Simulation summary

According to PET-OMat-S (machine-learned potential), Al2PBr (R-3m) has a volume of 20.9 Å³/atom. At the PET-OMat-S (machine-learned potential) level, Ta3NbC4 (Pmmm) shows a volume of 11.3 Å³/atom. According to PBEsol, Ni4Si3Ge (Pm) has a volume of 12.2 Å³/atom. At the PET-OMAD-S (machine-learned potential) level, ScBP2 (Amm2) (under 8 GPa pressure) shows a volume of 14.1 Å³/atom. At the PET-OMat-S (machine-learned potential) level, SrLi4CTe (R3m) (under 9 GPa pressure) shows a volume of 15.0 Å³/atom. According to MACE-MPA-0 (machine-learned potential), TiMoVN3 (Imm2) (under 9 GPa pressure) has a volume of 9.1 Å³/atom. According to SCAN, alpha-tin (Fd-3m) has a volume of 35.0 Å³/atom. Experimentally, Sn (Fd-3m) has a volume of 34.19 Å³/atom (diffraction). According to GFN1-xTB (tight binding), Al2GaBAs4 (P-42m) (+1.2% isotropic strain within the (001) plane) has a volume of 20.0 Å³/atom.